Calculated properties

[GGA-PBEsol] Ag1 Mg1 Sc4 Zn2 (R-3m): ΔEf = -0.3 eV/atom
[BEEF-vdW] C8 Mg1 Sr3 (Cm) (remark: doubtful: it includes the strain energy of another functional's geometry): ΔEf = -0.1 eV/atom
[GGA-PBEsol] Ag1 Cu4 Zn5 (P4/mmm): ΔEf = -0.1 eV/atom
[HSE] Ni1 Pd1 Sn4 (P4/mmm) (remark: doubtful: it includes the strain energy of another functional's geometry): ΔEf = -0.3 eV/atom
[HSE] trititanium aluminide (Ti3Al) (Pmmn) (remark: doubtful: it includes the strain energy of another functional's geometry): ΔEf = -0.3 eV/atom [expt.: Ti3Al (P63/mmc): formation enthalpy -100 kJ/mol]
[GGA-PBEsol] La8Sb3As2S3 (C2/m): ΔEf = -1.7 eV/atom
[r2SCAN+D3(BJ)] ordered W0.4Mo0.6S2 (Cm): ΔEf = -1.0 eV/atom
[r2SCAN+SOC] Mo6 Nb1 Ta1 Ti1 (Fmm2) (remark: doubtful: it includes the strain energy of another functional's geometry): ΔEf = -0.1 eV/atom
[MACE-MPA-0 (machine-learned potential)] Ca2LaYGa4Ge4 (C2/m): ΔEf = -0.6 eV/atom
[BEEF-vdW] Mo2 Se6 V1 (Cm), 2D form, 1 layer (remark: doubtful: it includes the strain energy of another functional's geometry): ΔEf = -0.6 eV/atom
[GGA-PBEsol] As4 Mo1 V1 (Cm): ΔEf = -0.4 eV/atom
[PET-OMat-S (machine-learned potential)] Ba1 Fe1 H8 Mg2 (P-3m1): ΔEf = -0.4 eV/atom
[SevenNet-0 (machine-learned potential)] ordered Cs0.5Na0.5Mg0.75Cd0.25Sb (Cm): ΔEf = -0.5 eV/atom
[HSE] La3 Pd1 (Cmcm) (remark: doubtful: it includes the strain energy of another functional's geometry): ΔEf = -0.5 eV/atom
[PET-OMat-S (machine-learned potential)] Bi2 Ca1 Sn2 (R-3m): ΔEf = -0.3 eV/atom
[BEEF-vdW] Al4 As1 Cu2 P1 Se4 (C222): ΔEf = -0.6 eV/atom
[SevenNet-0+D3(BJ) (machine-learned potential)] Ba3SiS5 (P-43m): ΔEf = -1.8 eV/atom
[r²SCAN] ordered Ba0.5Sr0.5Ge2Sb2 (P2/m): ΔEf = -0.3 eV/atom
[r²SCAN] Lu2GeTe (I-42d): ΔEf = -0.7 eV/atom
[LDA] Ag1 Ga1 Zn2 (R3m) (remark: doubtful: it includes the strain energy of another functional's geometry): ΔEf = 0.0 eV/atom
[GGA-PBEsol] Ga1 N1 Zr2 (R3m): ΔEf = -1.3 eV/atom
[MACE-MPA-0 (machine-learned potential)] YRu2GeC (Cmcm): ΔEf = -0.5 eV/atom
[r2SCAN+D3(BJ)] ordered ZrSe0.5Te1.5 (P-3m1), 2D form, 1 layer: ΔEf = -1.1 eV/atom
[TM] N1 Ta1 W1 (P3m1) (remark: doubtful: it includes the strain energy of another functional's geometry): ΔEf = -0.4 eV/atom